Simulation summary

## Pd2AuBi4 (R-3m), (10-11) surface, 3.9 Å film
HISS results
work function φ: 4.4 eV

## CoPS3 (C2/m)
r2SCAN+rVV10 results
a: 5.733 angstrom
cell length b: 9.918 angstrom
cell parameter along the c axis: 6.408 angstrom
ρ: 3.552 g/cm³
average distance from each atom to its closest neighbor: 2.115 angstrom
lattice angle β of the conventional cell: 107.3 deg
experimental value: a = 5.895, b = 10.19 Å (monoclinic layered, single crystal, 160 K, single-crystal neutron diffraction, on the paper's own axes)

## GaZnAgS₃ (#8), (010)-oriented surface, 3.8 Å film
HISS results
calculated smallest valence-to-conduction band gap at the same k-point: 3.811 eV

## Al₂MoTi₃ (#65)
r²SCAN results
heat of formation: -0.4 eV per atom

## SnPd₂Hf, thin (110)-oriented layer, about 9 Å thick, with Mg for the outermost Hf
r²SCAN results
work function φ: 4.4 eV

## Hf2ZrNi2Pd2As4 (Fmm2)
PBEsol results
atomic volume: 18 Å3/atom

## Pt₅Rh₅Nb₂ (#12)
r²SCAN results
a: 11.65 angstrom
cell length b: 3.889 angstrom
cell parameter along the c axis: 8.750 angstrom
ρ: 15.58 g/cm³
average distance from each atom to its closest neighbor: 2.707 angstrom
lattice angle β of the conventional cell: 115.7 deg

## BiIn (#187)
r²SCAN results
a: 3.475 angstrom
cell parameter along the c axis: 5.621 angstrom
ρ: 9.149 g/cm³
average distance from each atom to its closest neighbor: 3.453 angstrom
shortest interatomic distance d_min: 3.453 angstrom